Mg₂O₃Zn [P-3m1], uniaxial [0001] strain of +2%, laterally clamped | DFT-LDA (remark: without LO-TO splitting) | ω_max(Γ) 623 cm^-1
α-GeTe | r2SCAN meta-GGA (remark: without LO-TO splitting) | ω_max(Γ) 158 cm^-1; vs experiment: highest zone-centre phonon 123 cm⁻¹ (Raman)
Ga4Al3As6Bi [I-4m2] | GFN1-xTB (tight binding) (remark: without LO-TO splitting) | ω_max(Γ) 326 cm^-1
I₆PbSi [C2] | MACE-MPA-0+D3(BJ) (machine-learned potential) (remark: without LO-TO splitting) | ω_max(Γ) 271 cm^-1
Ag₂Sc [P6/mmm], under 3 GPa pressure | r2SCAN meta-GGA (remark: without LO-TO splitting) | ω_max(Γ) 188 cm^-1
CdSeSn₂Te₂ [P3m1] | DFT (PBE) (remark: without LO-TO splitting) | ω_max(Γ) 134 cm^-1
GaAlAsSb [P3m1], +2% biaxial strain in the (0001) plane | PET-OMAD-S (machine-learned potential) (remark: without LO-TO splitting) | ω_max(Γ) 304 cm^-1
Cl₄CuY [P2/m] | PET-OMAD-S+D3(BJ) (machine-learned potential) (remark: without LO-TO splitting) | ω_max(Γ) 284 cm^-1
BiNO4 [I41/amd] | SevenNet-l3i5 (machine-learned potential) (remark: without LO-TO splitting) | ω_max(Γ) 837 cm^-1
FeMnNi₄Pt₂ [Pmmm] | PET-OMat-S (machine-learned potential) (remark: without LO-TO splitting) | ω_max(Γ) 248 cm^-1
CTaZr [R3m] | SevenNet-0 (machine-learned potential) (remark: without LO-TO splitting) | ω_max(Γ) 564 cm^-1
PtS₂ [P-3m1], ε_biax = +0.8% in the (0001) plane | PET-MAD-S 1.6+D3(BJ) (machine-learned potential) (remark: doubtful: it relaxed to a cell whose proportions differ from the given one's by over 8%; without LO-TO splitting) | ω_max(Γ) 347 cm^-1; vs experiment: PtS2 (P-3m1): highest zone-centre phonon 343 cm⁻¹ (film, Raman)